Calculated properties

PrMgGa (space group P-62m, #189) / DFT (r2SCAN) / average volume per atom 24.6 Å³/atom; vs measured: volume 24.39 Å³/atom (diffraction)